triclinic vanadium oxide V4O7 [P-1, triclinic]
functional: r²SCAN
energy of formation: -2.67 eV per atom
experiment: formation enthalpy = -2692 kJ/mol (powder, 298.15 K, combustion calorimetry)

tetragonal V-Ni-Ir compound VNi2Ir (111) surface [P4/mmm, tetragonal], treated as non-magnetic
functional: PBEsol
surface energy: 2.49 J/m²

orthorhombic Mg-Au-Cd compound Mg3AuCd2 [Cmmm, orthorhombic]
functional: r²SCAN
net moment: 0.00 μB per atom

hexagonal palladium selenide PdSe [P63/mmc, hexagonal]
functional: r2SCAN+rVV10
density: 8.48 g/cm³
energy above competing phases: 69 meV/atom
cohesive energy: 3.88 eV/atom
states at Fermi level: 0.46 per eV per atom
experiment: PdSe (P42/m): density = 7.8 g/cm³

tetragonal calcium ruthenium oxide Ca3Ru2O7 [I4/mmm, tetragonal]
functional: r²SCAN
volume: 12.2 Å³ per atom

orthorhombic Mg2InSbN4 [Pmn21, orthorhombic], hydrogen interstitial defect
functional: r²SCAN
volume that one added H atom takes up: 12.3 Å³
change of the cell's net moment with one H atom added: 0.00 μB

tetragonal Ga4SnSb2Se [I-42m, tetragonal]
functional: HSE06+D3
volume: 26.8 Å³ per atom

LaScCu2Si2 [P-3m1]
functional: r²SCAN
bulk modulus: 100 GPa